First-principles data

hexagonal-diamond germanium in P6<sub>3</sub>/mmc by DFT (r2SCAN) => calculated E<sub>g</sub> (direct) 0.10 eV
BFeSe<sub>3</sub> in C2/m by DFT (r2SCAN) => calculated E<sub>g</sub> (direct) 0.20 eV
N<sub>5</sub>Na<sub>3</sub>Si<sub>3</sub> in P-1 by hybrid DFT (HSE06) => calculated E<sub>g</sub> (direct) 4.61 eV, calculated density 2.84 g/cc, formation energy with respect to competing phases 58 meV atom⁻¹
C24H20O2N8S16 in P-1 by HSE06+D3 => calculated E<sub>g</sub> (direct) 1.09 eV, calculated density 1.71 g/cc, formation energy with respect to competing phases 317 meV atom⁻¹
Sc<sub>2</sub>Se<sub>6</sub>SiSn in P-1 by r2SCAN+rVV10 => calculated E<sub>g</sub> (direct) 1.29 eV
Sn<sub>3</sub>O<sub>4</sub> (tritin tetroxide) in P2<sub>1</sub>/c by hybrid DFT (HSE06) => calculated E<sub>g</sub> (direct) 2.76 eV, calculated band gap in the presence of spin-orbit coupling 2.48 eV; vs observed: Sn3O4 (P21/c): band gap 2.61 eV (nanostructure, diffuse reflectance)
BaMn<sub>2</sub>O<sub>4</sub> in I4<sub>1</sub>/a by r2SCANh => calculated E<sub>g</sub> (direct) 3.30 eV, calculated density 5.38 g/cc, formation energy with respect to competing phases 57 meV atom⁻¹
CuHgO<sub>2</sub> in C2/m by hybrid DFT (HSE06) => calculated E<sub>g</sub> (direct) 2.53 eV, calculated density 8.45 g/cc, formation energy with respect to competing phases 20 meV atom⁻¹
BeFeSi in I4mm by hybrid DFT (HSE06) => calculated E<sub>g</sub> (direct) 2.09 eV
B<sub>22</sub>C<sub>4</sub>Si<sub>3</sub> in P1 by hybrid DFT (HSE06) => calculated E<sub>g</sub> (direct) 2.55 eV
BaO<sub>7</sub>Te<sub>2</sub> in C2/c by DFT (r2SCAN) => calculated E<sub>g</sub> (direct) 1.18 eV
AgAsMo<sub>2</sub>S<sub>3</sub> in Pm by hybrid DFT (HSE06) => calculated E<sub>g</sub> (direct) 1.49 eV
Fe<sub>2</sub>O<sub>3</sub>SeSi in Pbam by r2SCAN+rVV10 => calculated E<sub>g</sub> (direct) 1.01 eV
CdHgMg<sub>2</sub>Te<sub>4</sub> in I-4 by hybrid DFT (HSE06) => calculated E<sub>g</sub> (direct) 1.99 eV
O<sub>3</sub>ThZn in Pnma by hybrid DFT (HSE06) => calculated E<sub>g</sub> (direct) 5.08 eV
LaMoO<sub>3</sub> in Pnma by hybrid DFT (HSE06) => calculated E<sub>g</sub> (direct) 2.59 eV, calculated density 7.16 g/cc, formation energy with respect to competing phases 46 meV atom⁻¹
WSe4 in C2/m, no spin by r2SCAN+rVV10 => calculated E<sub>g</sub> (direct) 0.68 eV
HgI<sub>2</sub>In<sub>2</sub>Te<sub>3</sub> in C2 by hybrid DFT (HSE06) => calculated E<sub>g</sub> (direct) 1.85 eV
CuIn<sub>3</sub>O<sub>6</sub> in Ia-3 by hybrid DFT (HSE06) => calculated E<sub>g</sub> (direct) 2.23 eV
Cs2Ba4Fe4Sn3O17 in R32 by hybrid DFT (HSE06) => calculated E<sub>g</sub> (direct) 2.63 eV, calculated density 5.45 g/cc, formation energy with respect to competing phases 43 meV atom⁻¹
BrGaIn<sub>2</sub>Te<sub>4</sub> in C2 by hybrid DFT (HSE06) => calculated E<sub>g</sub> (direct) 1.80 eV
GeO<sub>2</sub>Zn in Pca2<sub>1</sub> by DFT (r2SCAN) => calculated E<sub>g</sub> (direct) 2.78 eV
Fr<sub>2</sub>HgO<sub>2</sub> in R-3m by hybrid DFT (HSE06) => calculated E<sub>g</sub> (direct) 3.35 eV, calculated band gap in the presence of spin-orbit coupling 3.11 eV
FeN<sub>2</sub>Si in Pna2<sub>1</sub> by hybrid DFT (HSE06) => calculated E<sub>g</sub> (direct) 3.49 eV
AlHfLiPt in F-43m by DFT (r2SCAN) => calculated E<sub>g</sub> (direct) 2.20 eV
Bi<sub>2</sub>Ca<sub>2</sub>ClO<sub>12</sub>P<sub>3</sub> in P1 by hybrid DFT (HSE06) => calculated E<sub>g</sub> (direct) 3.96 eV